DFT results

With GGA-PBE, we obtain for a sheet of SnI2 (on the lattice of PbI2) a theoretical Eg (direct) of 2.398 eV.

With LDA, we obtain for Cu2O (space group Pn-3m) a volume per atom of 12 Å^3/atom. Experiment gives it a volume of 12.97 Å³/atom (diffraction).

Calculations on GaN (space group P63/mmc) (on the lattice of AlN) with GW (G₀W₀@LDA) yield a theoretical Eg (direct) of 3.747 eV. As measured, unstrained GaN (wurtzite, P63mc) has a band gap of 3.42 eV.

Calculations on Al5P3Sb2 (space group R3m) with PBE+D3(BJ) (remark: doubtful: it includes the strain energy of another functional's geometry) yield a formation enthalpy of -0.3 eV per atom.

Calculations on simple hexagonal tin with GGA-PBEsol yield a Debye temperature from elastic wave velocities of 198.4 K. Experimentally, Sn (phase not stated) has a Debye temperature of 195 K (calorimetric, low-temperature limit).

With Tersoff (force field), we obtain for silicon a volume per atom of 20 Å^3/atom. Measurements on it find a volume of 20.02 Å³/atom (298 K, diffraction).

With GGA-PBE, we obtain for C4 Pb1 Si3 (space group P3m1) a theoretical bandgap energy of 0.5 eV.

Calculations on In1 N5 Sc3 Y1 (space group Cm) with mBJ yield a hole effective mass (harmonic mean over directions) of 0.721 m₀.

Calculations on In1 Mn3 O8 Zn2 (space group R-3m) with r²SCAN yield a highest spin magnetic moment among all atomic sites of 3.800 Bohr magnetons.

Calculations on Ba2FeTeO6 (space group P4/mmm) (P4/mmm order with 67% unlike pairs) with MACE-MPA-0 (machine-learned potential) yield a volume per atom of 15 Å^3/atom.

With GGA-PBEsol, we obtain for Br1 In2 Ni3 P1 (space group R3m) ((0001) biaxial strain, ε = +2%) an out-of-plane strain normal to (0001) of -1.383 %.

With GGA-PBE, we obtain for Pb3Ge7 (space group Cm) a volume per atom of 29 Å^3/atom.

Calculations on Pb3 S2 Se3 Sn2 (space group R3m) ((001) biaxial strain, ε = -1.5%) with GGA-PBEsol yield a volume per atom of 26 Å^3/atom.

Calculations on cotunnite (lead(II) chloride) with GGA-PBEsol yield a longest Cl bond length in the first coordination shell of 3.058 Å.

Calculations on As3 O14 P1 Si2 (space group P1) ((001) biaxial strain, ε = -1%) with GGA-PBEsol yield a CBM effective mass of 0.51 m₀.

Calculations on Hf1 Si4 Zr3 (space group Pmm2) with LDA yield a density of states within about 0.2 eV of the Fermi energy of 0.423 states/eV per atom.

With PET-MAD-S 1.6 (machine-learned potential), we obtain for Hf1 Ni2 Sn2 Ti1 (space group Pmn21) ((100) in-plane biaxial strain of +4.5%, no out-of-plane cell relaxation) a wavenumber of the lowest-lying optical phonon at the Brillouin zone centre (negative if imaginary) of 71.01 cm⁻¹.

With GGA-PBE, we obtain for C1 Cr2 N1 Ti4 (space group P-3m1) (remark: doubtful: it includes the strain energy of another functional's geometry) a formation enthalpy of -0.5 eV per atom.

Calculations on Al4 Cu1 Ru1 (space group I422) (ε_[110] = -0.5%, uniaxial) with SevenNet-l3i5 (machine-learned potential) yield a volume per atom of 16 Å^3/atom.

With PET-OMat-S (machine-learned potential), we obtain for Al2 Cu1 Ni1 (space group P-6m2) a formation enthalpy of -0.3 eV per atom.

With GGA-PBE, we obtain for Ge1 O8 Si1 Sn2 (space group Pmmm) (ε_[100] = -1.6%, uniaxial) a theoretical Eg (direct) of 1.061 eV.

Calculations on Al5 As3 P2 (space group Imm2) with GGA-PBEsol yield a formation enthalpy of -0.5 eV per atom.

Calculations on GaAlNSb (space group Pmm2) with r²SCAN yield a volume per atom of 18 Å^3/atom.

With EAM (force field), we obtain for Au7 Cu3 (space group C2) a volume per atom of 16 Å^3/atom.

With PBE0, we obtain for Cl3 Cu4 I1 (space group P-43m) ((111) biaxial strain, ε = -1%) (remark: doubtful: the pseudopotential, basis or grid may have caused an error) a theoretical bandgap energy of 2.3 eV.

Calculations on CaCdF4 (space group P4/mmm) with GGA-PBE yield a unit-cell edge length a of 3.886 Å, a c of 5.494 Å, a mass per unit volume of 4.573 g/cm^3, an average distance from each atom to its closest neighbor of 2.379 Å, a minimum first-shell distance around F of 2.379 Å and a longest F bond length in the first coordination shell of 2.380 Å.

Calculations on Nb1 O6 Pb2 Zr1 (space group P4/mmm) ((001) biaxial strain, ε = +2%) with r²SCAN yield a density of states within about 0.2 eV of the Fermi energy of 0.464 states/eV per atom and a ⟨σ∥⟩ (tension positive) of 6.526 GPa.

With LDA, we obtain for As1 In4 P3 (space group I-42m) a volume per atom of 25 Å^3/atom.

Calculations on ScTaFeCo (space group P4mm) with PET-OMat-S (machine-learned potential) yield a formation enthalpy of -0.3 eV per atom.

Calculations on rock-salt tantalum carbide ((110) biaxial strain, ε = +0.75%) with GGA-PBEsol (remark: doubtful) yield a ΔE vs. the undeformed cell of 2.403 meV atom⁻¹.

With GGA-PBEsol, we obtain for C2 Ge3 Si1 (space group P63/mmc) a K0 of 112 GPa.

With LDA, we obtain for F4 Sc1 Tl1 (space group P4/mmm) (ε_[001] = +1%, uniaxial) a volume per atom of 17 Å^3/atom.